Computed values

DFT-r2SCAN predicts that ZrCu2P2 [P-3m1] has a formation energy per atom of -0.78 eV atom⁻¹.
DD-r2SCANH with spin-orbit coupling gives Al4As2O9 [#55] a smallest vertical gap relative to the band gap Eg, both from DD-r2SCANH of 0.07 eV.
Boltzmann equation in PET-MAD (on a structure that the potential relaxed and DFT didn't) predicts that zinc cyanamide [#119] (temperature: 300) has a phonon mean free path at which the normalized cumulative κL reaches 0.5 (BTE with an MLFF, T = 300 K) of 15.4 nm.
DFT-r2SCAN gives FeRu4Os [#187] a mean atomic volume of 13.4 Å^3/atom.
at 0 K, r2SCAN+rVV10 predicts that bismuth tellurochloride [#186] has a max. clamped EO coefficient rij of 6.20 pm/V, a highest clamped EO figure of merit n³r of 121.6 pm/V and a n³r^S/ε in the optimum orientation (ε ∥ applied field) of 6.83 pm/V.
r2SCAN, of the electrons alone, at long wavelengths gives GaTeCl [#58] a double refraction of 0.517 and a refractive index of 2.364.
r2SCAN+rVV10 gives Mn2I3Br [P3m1] (remark: the magnetic order is undecided) a largest site-resolved magnetic moment of 4.54 μB, a μ0M of 0.00 T and an energy advantage of parallel spin alignment over the best alternative arrangement of -2 meV per magnetic atom.
DFT-r2SCAN predicts that CaZn2Al2 [I4/mmm] has a ρ_calc of 3.93 g/cm³, an energy above the convex hull of competing phases of -37 meV/atom, a cohesive energy (E_coh) of 2.78 eV atom⁻¹ and an electronic density of states at the Fermi level N(EF) of 0.34 per eV per atom.
DFT-r2SCAN gives LaGaAlH [#156] a calculated band gap Eg of 0.00 eV.
DFT-HSE06 predicts that PbHgSiS4 [#82] has a mean atomic volume of 23.9 Å^3/atom.
DFT-r2SCAN gives Na3Y(BO3)2 [#14] a frequency of the most intense infrared-active mode of 1232 cm^-1, an IR intensity of the strongest mode of 2957 km/mol per formula unit, a volume-normalized sum of all IR mode intensities of 62.89 km/mol per Å³, a ratio of strongest-line to total infrared intensity (I_max/I_tot) of 33 % and a maximum phonon frequency ω_max at the Gamma point (no NAC) of 1387 cm^-1.
DFT-r2SCAN predicts that o-MAX TiMo2AlC2 has a ρ_calc of 6.67 g/cm³, an energy above the convex hull of competing phases of 5 meV/atom, a cohesive energy (E_coh) of 6.31 eV atom⁻¹ and an electronic density of states at the Fermi level N(EF) of 0.48 per eV per atom.
DFT-HSE06 gives otavite (CdCO3) [R-3c] an ε(0) of 9.5.
GW (G₀W₀@r2SCAN) gives half-Heusler ScRhTe (start: r²SCAN) a calculated band gap Eg of 0.73 eV.
DFT-r2SCAN predicts that Na2Li4Br3Cl3 [Cm] has a ρ_calc of 2.31 g/cm³ and a cohesive energy (E_coh) of 3.25 eV atom⁻¹.
Experimentally, HgSO4 (Pmn21) has a band gap of 4.13 eV (298 K, UV-Vis-NIR transmittance). HSE06+D3 gives HgSO4 [P-42c] a calculated band gap Eg of 3.67 eV.
DFT-r2SCAN predicts that NaZn4Al [#187] has a mean atomic volume of 17.1 Å^3/atom.
the Bethe-Salpeter equation (on r2SCAN's bands) gives chromium trioxide [#40] a total oscillator strength of the lowest bright exciton of 0.18 per nm³, an exciton singlet–triplet splitting of 529.0 meV, a BSE binding energy of the lowest singlet exciton of 1.666 eV and an energy of the first bright exciton relative to the lowest singlet exciton of 0.000 meV.
DFT-r2SCAN gives Rb2Hg3PbBi4 [#99] a width of the photon-energy range with indefinite permittivity of 0.02 eV, a chroma C* of 3, a CIELAB lightness of 71, an a* of 2, a b* of -2 and a smallest eigenvalue of the plasma frequency tensor of 1.25 eV.
DFT-r2SCAN predicts that BaCu2 [P-3m1] has a formation energy per atom of 0.09 eV atom⁻¹.
r2SCAN+rVV10 gives K2TiNiAs2 [#115] a mean atomic volume of 22.8 Å^3/atom.
r2SCAN+rVV10 predicts that vanadium dioxyfluoride [#62] (remark: without LO-TO splitting) has a highest optical phonon frequency at Γ of 1052 cm^-1.
DFT-r2SCAN predicts that NaCaVO4 [#63] has a high-frequency relative permittivity of 3.15, a lowest optic-mode frequency ω_opt,min of 60 cm^-1, a highest optical phonon frequency for q → 0 including the nonanalytic term of 960 cm^-1 and a 1/ε∞ − 1/ε_0 of 0.240.
DFT-PBEsol predicts that K2BaMgPt [P4/nmm] has a net magnetization of 0.00 μ_B/atom.